DFT results

formula, symmetry, system, observed, functional, remark, result
KCo2Se2, "I4/mmm, #139", under 1.5 GPa, -, GGA-PBE, -, net moment 0.4 μB per atom
Na3As, "Fm-3m, #225", -, -, PW91, -, lowest optical phonon at the zone centre (negative if imaginary) 75.48 cm⁻¹
Ni2CuAl3, P4mm, +1.6% uniaxial strain along [001], -, MACE-MPA-0 (machine-learned potential), -, volume 13 Å³ per atom
NbWO5, I4mm, -, -, PW91, -, density of states within about 0.2 eV of the Fermi level 0.275 states/eV per atom
wurtz-stannite Li2CdSnS4, -, "ε_biax = +3% in the (010) plane, all other strains zero", -, mBJ, -, hole mass (harmonic mean over directions) 1.020 m_e
In2PN, "P-4m2, #115", -, -, GGA-PBE, without LO-TO splitting, top optical phonon 416 cm⁻¹
Ta3Mn3Sb2, "Pmm2, #25", "ε_biax = +2.4% in the (010) plane, all other strains zero", -, GGA-PBE, -, mean distance to the nearest neighbour 2.645 Å; shortest distance from Sb to its first shell of neighbours 2.795 Å; longest distance from Sb to its first shell of neighbours 3.043 Å
Hf3Ru3As2P, "P-6, #174", -, -, GGA-PBEsol, -, lattice constant a 6.455 Å; lattice constant c 3.864 Å; density 12.14 g/cm³; mean distance to the nearest neighbour 2.532 Å; shortest distance from Hf to its first shell of neighbours 2.689 Å; longest distance from Hf to its first shell of neighbours 3.450 Å
hcp Mg, -, "(0001) biaxial strain, ε = +1%", unstrained Mg (P63/mmc): volume = 23.24 Å³/atom (diffraction), PW91, -, volume 23 Å³ per atom
SiSeBr2, "C2/m, #12", -, -, PET-OMat-S (machine-learned potential), doubtful: it includes the strain energy of another functional's geometry, energy of formation -0.1 eV per atom
Ba3HfZr2O9, "Cmmm, #65", -, -, GGA-PBE, -, mean electron mass 0.47 electron masses
Ni9Ga3C, "P4/mmm, #123", "(001) biaxial strain, ε = +1.5%", -, GGA-PBE, -, lattice constant a 3.778 Å; lattice constant c 10.39 Å; density 8.388 g/cm³; mean distance to the nearest neighbour 2.250 Å; shortest distance from Ni to its first shell of neighbours 1.843 Å; longest distance from Ni to its first shell of neighbours 2.672 Å